Compound  Symmetry  Theory  Formation energy [eV/atom]  lab value
ThMnGe  P4/nmm  DFT-PBE  -0.44  -
Eu2F2N  P-3m1  DFT-r2SCAN  -2.89  -
Mg2Pt  I4/mmm  DFT-r2SCAN  -0.65  Mg2Pt (I4/mcm): formation enthalpy = -196 kJ/mol (at 298 K, by solution calorimetry)
GdIr6Ta  Fm-3m  DFT-PBE  -0.50  -
BiF6KSr  Cmcm  DFT-r2SCAN  -3.26  -
HfPSe  P4/nmm  DFT-r2SCAN  -1.20  -
Ni2PdTl3Y3  Cmcm  DFT-r2SCAN  -0.46  -
HgN2Ti  P6_3/mmc  DFT-r2SCAN  -0.58  -
F7HfTl  P4_2nm  DFT-r2SCAN  -3.12  -
InO7TcTe  P-3  HSE06+D3  -1.25  -
Pb(HF2)F  P21/m  r2SCAN+rVV10  -2.22  -
CaCl6Ge  P312  vdW-DF-cx  -1.53  -
DyRuSi  P4/nmm  DFT-r2SCAN  -0.90  -
O2RbTl  P6_3/mmc  r2SCAN+rVV10  -1.20  -
OSTh  P4/nmm  r2SCAN+D4  -3.41  -
Cl3KSn  Cmc2_1  DFT-r2SCAN  -1.59  -